Simulation summary

Crystal & Space group & Case & Theory & Average volume per atom [Å³/atom] & lab value \\
\hline
CN$_{3}$Ti$_{4}$ & Pm$\bar{3}$m & - & revPBE & 9.9 & - \\
1T-tin disulfide & - & - & PBE+D3(BJ) & 22.6 & - \\
CsAu (cesium auride) & Pm$\bar{3}$m & +2.4% biaxial strain parallel to (110) & SevenNet-0+D3(BJ) (machine-learned potential) & 39.7 & unstrained CsAu (Pm-3m): volume = 38.71 Å³/atom (diffraction) \\
AlB2-type YB2 & P6/mmm & - & LDA & 11.5 & volume = 12.12 Å³/atom (diffraction) \\